First-principles data

In the lab, MgZn3O4 (alloy, P63mc) shows a band gap of 3.83 eV (film, optical absorption). Within QSGW, MgZn3O4 [P-4m2] is found to have a computed minimum vertical band gap of 4.547 eV.
Within HSE, Hg3PbSe2Te2 [Cm, monoclinic] is found to have a computed minimum vertical band gap of 0.764 eV.
the potassium sodium tin fluoride KNaSnF6 [P312, trigonal] (using the KNaTiF6 cell parameters) was studied in GGA-PBEsol, where its computed minimum vertical band gap equals 5.731 eV.
ordered In0.8Al0.2P0.8As0.2 [Imm2, orthorhombic] ((010) plane strained biaxially by +3%) was studied in HSE, where its computed minimum vertical band gap equals 1.130 eV, its strain energy equals 19.36 meV atom⁻¹ and its ⟨σ∥⟩ (tension positive) equals 4.006 GPa.
ordered Ga0.25Al0.75As0.5P0.25Sb0.25 [Pm, monoclinic] was studied in HSE, where its computed minimum vertical band gap equals 0.947 eV.
In4GaPAs4 [R3m] (+1.5% biaxial strain in the (0001) plane) was studied in HSE, where its computed minimum vertical band gap equals 0.457 eV.
Within evGW@r2SCAN, Ba4Te3S [Pm-3m] is found to have a computed minimum vertical band gap of 3.221 eV.
When CrSi2 (P6222) at ambient pressure is measured, the smallest direct gap is 0.67 eV (optical absorption). Within GW (G₀W₀@r2SCAN), C40 CrSi2 [P6222] (at 10 GPa) is found to have a computed minimum vertical band gap of 0.872 eV.
Within LDA, Cs2YbCl4 [I4/mmm] (+1.5% biaxial strain in the (001) plane, other dimensions held) is found to have a computed minimum vertical band gap of 0.538 eV.
Experimentally, unstrained MgSnN2 (alloy, Fm-3m) has a band gap of 2.3 eV. magnesium tin nitride (MgSnN2) [I-42d, tetragonal] (+2% uniaxial strain parallel to [100]) was studied in DSH, where its computed minimum vertical band gap equals 2.398 eV.
ordered Sn0.8Ge0.2S0.8Se1.2 [P3m1, trigonal] was studied in LDA (remark: doubtful: the gap is so narrow that the bands may be crossed or inverted), where its computed minimum vertical band gap equals 0.466 eV.
the barium copper hafnium sulfide BaCu2HfS4 [I222, orthorhombic] (-2.4% uniaxial strain parallel to [100]) was studied in HSE, where its computed minimum vertical band gap equals 2.650 eV.
In2AlAs3 [P3m1] was studied in HSE, where its computed minimum vertical band gap equals 1.010 eV.
ordered Hf0.25Zr0.5Ti0.25O2 [I-42m, tetragonal] ((001) plane strained biaxially by +1%) was studied in HSE, where its computed minimum vertical band gap equals 5.304 eV, its strain energy equals 3.600 meV atom⁻¹ and its ⟨σ∥⟩ (tension positive) equals 5.202 GPa.
Within HSE06+D3, the indium lead bromide In2PbBr6 [R3, rhombohedral] is found to have a computed minimum vertical band gap of 2.864 eV.
Pb2CaBr5Cl [Cm, monoclinic] was studied in DD-r2SCANH, where its computed minimum vertical band gap equals 5.327 eV.
Within HSE, Ba3SrNb2O9 [P-3m1] is found to have a computed minimum vertical band gap of 4.599 eV.
ordered ScInSe2.5S0.5 [Cm, monoclinic] (using the Y2In2Se5S cell parameters) was studied in HSE06+D3(BJ), where its computed minimum vertical band gap equals 1.387 eV.
Within GLLB-SC, ordered GeS0.5Te0.5 [R3m, rhombohedral] (P = 4 GPa) is found to have a computed minimum vertical band gap of 0.591 eV.
Sn3NO4F3 [R3] (at 2.5 GPa) was studied in HSE (remark: doubtful: two programs disagree under PBEsol), where its computed minimum vertical band gap equals 2.756 eV.
ordered Ge0.25Si0.75C [P-4m2, tetragonal] (-1.5% uniaxial strain parallel to [001]) was studied in r²SCAN, where its computed minimum vertical band gap equals 1.770 eV.
Within GW (G₀W₀@r2SCAN), the strontium lead tin telluride SrPb2SnTe4 [P4/mmm, tetragonal] is found to have a computed minimum vertical band gap of 0.903 eV.
Within HSE, the cesium thallium zirconium fluoride CsTlZrF6 [P312, trigonal] is found to have a computed minimum vertical band gap of 6.460 eV.
GeSi2C3 [Cm, monoclinic] was studied in GFN1-xTB (tight binding), where its computed minimum vertical band gap equals 1.923 eV.
Within HSE, BiLu2SbO6 [R3, rhombohedral] ((0001) plane strained biaxially by +1%) is found to have a computed minimum vertical band gap of 4.274 eV.
the magnesium mercury zinc selenide MgHgZnSe3 [P3m1, trigonal] ((11-20) plane strained biaxially by -3%) was studied in mTASK, where its computed minimum vertical band gap equals 1.413 eV.
Within mBEEF, Cu2SiO3 [Cmc21] (+1.6% biaxial strain in the (100) plane, other dimensions held) is found to have a computed minimum vertical band gap of 1.454 eV.
Within r2SCANh, ordered LiIn0.5Ga0.5Se2 [I-42m, tetragonal] is found to have a computed minimum vertical band gap of 2.345 eV.
ordered CdS0.2Se0.6Te0.2 [R3m, rhombohedral] (P = 8 GPa) was studied in WC, where its computed minimum vertical band gap equals 0.223 eV.
the cerium tin oxide CeSnO4 [P4/mmm, tetragonal] (under biaxial strain of -4.5% in the (001) plane, other dimensions fixed) was studied in HISS, where its computed minimum vertical band gap equals 3.361 eV, its strain energy equals 97.45 meV atom⁻¹ and its ⟨σ∥⟩ (tension positive) equals -32.51 GPa.
Within r2SCAN0, stannite-type HgCu2GeTe4 (using the Cu2HgSiTe4 cell parameters) is found to have a computed minimum vertical band gap of 1.161 eV.
Within HSE, Sr2CdAsSb [Cmc21] (+1% biaxial strain in the (010) plane) is found to have a computed minimum vertical band gap of 0.937 eV, a strain energy of 1.579 meV atom⁻¹ and a ⟨σ∥⟩ (tension positive) of 0.791 GPa.